formula, symmetry, case, theory, remark, calculated band gap [eV], measured
berndtite (SnS2), P-3m1, after r2SCAN+rVV10 structural relaxation, HISS, -, 2.68, band gap = 2.31 eV
orthorhombic CsPbBr3, Pnma, after r2SCAN+rVV10 structural relaxation, r2SCAN0, -, 3.53, -
rock-salt AgCl, -, -, r2SCAN0, -, 3.49, band gap = 3.0 eV
alpha-Sb5O7I, -, -, vdW-DF2, -, 2.34, "optical gap = 3.3 eV (2MC, single crystal, 298 K, optical absorption edge)"
HgSO4, Pmn21, -, "HSE06, corrected for spin-orbit coupling", -, 3.18, "band gap = 4.13 eV (298 K, UV-Vis-NIR transmittance)"
scheelite-type BaWO4, I41/a, -, vdW-DF-cx, -, 4.70, -
orthorhombic perovskite SrHfO3, Pnma, -, r2SCANh, -, 5.67, "SrHfO3 (Pnma): band gap = 6.1 eV (film, spectroscopic ellipsometry)"
Na2Be4(B2O5)(BO3)2, P1, -, rVV10, -, 4.66, -
calcium ferrite-type SrIn2O4, -, -, LAK, -, 2.68, "band gap = 3.8 eV (orthorhombic, powder, UV-vis diffuse reflectance)"
CsYZnSe3, Cmcm, on the r2SCAN+rVV10 structure, "r2SCAN+rVV10's gap plus its shift to 300 K, by r2SCAN's harmonic phonons, and in part a learned potential's expansion of a structure that it relaxed and DFT didn't", -, 2.38, "band gap = 2.41 eV ((010) face, optical)"
BaHgSe2, Pmc21, after r2SCAN+rVV10 structural relaxation, an optimally tuned hybrid with spin-orbit coupling, -, 1.83, band gap = 1.56 eV (optical diffuse reflectance spectroscopy)
thio-LISICON Li4GeS4, -, -, HSEsol, -, 3.56, band gap = 4.13 eV (orthorhombic)
Ba2HgS5, Pnma, after r2SCAN+rVV10 structural relaxation, r2SCANh, -, 2.57, -
CsGdHgSe3, Cmcm, after r2SCAN+rVV10 structural relaxation, B3LYP, -, 2.67, "band gap = 2.53 eV (orthorhombic, single crystal, (001) face)"
orthorhombic LaRhO3, -, r²SCAN-relaxed geometry, HISS, -, 3.12, band gap = 1.6 eV
Tl3PS4, Pnma, -, PBE0, -, 3.71, "band gap = 2.0 eV (from S K emission and absorption edges, error 0.2 eV, X-ray emission and absorption)"
Ba2BiInSe5, Cmc21, -, r2SCANh, -, 1.95, "optical gap = 1.4 eV (powder, 298 K, diffuse reflectance)"
Li2In2SiS6, Cc, r²SCAN-relaxed geometry, QSGW with the vertex, -, 4.14, band gap = 3.61 eV
cubic RbBH4, F-43m, -, revPBE, -, 6.08, -
Na2ZnSn2S6, Fdd2, after r2SCAN+rVV10 structural relaxation, G0W0@PBE, -, 3.17, band gap = 2.71 eV (orthorhombic)
CaTa4O11, P6322, -, HSEsol, -, 5.16, band gap = 4.4 eV (powder)
double perovskite Ba2ZnWO6, -, -, optB86b-vdW, -, 3.01, -
TlHgCl3, Pnma, -, HSEsol, -, 3.75, "band gap = 2.74 eV (single crystal, 292 K, optical absorption edge)"
CsLaP4O12, P21, r²SCAN-relaxed geometry, r2SCAN0, -, 8.28, -
seligmannite (PbCuAsS3), -, r²SCAN-relaxed geometry, LC-ωPBE, -, 6.03, band gap = 1.33 eV (295 K)
K3B6O10Cl, R3m, r²SCAN-relaxed geometry, CAM-B3LYP, -, 9.94, -
zircon-type TmPO4, -, -, vdW-DF-cx, 4f levels left out, 6.15, -
Na2CdGe2Se6, Cc, after r2SCAN+rVV10 structural relaxation, evGW0, -, 3.19, -
β-GaS, -, after r2SCAN+rVV10 structural relaxation, G0W0@PBE, -, 2.59, band gap = 2.5 eV
Cs4Ge(P2Se6)2, Pca21, -, r2SCANh, -, 2.39, Cs4Ge(P2Se6)2 (orthorhombic): band gap = 2.0 eV
CdSnP2 chalcopyrite, -, after r2SCAN+rVV10 structural relaxation, HISS, -, 1.58, "band gap = 1.17 eV (chalcopyrite, direct, lowest interband transition A)"
Rb2In2(Te4O10)(TeO3)2, P-1, -, B3LYP, -, 4.70, -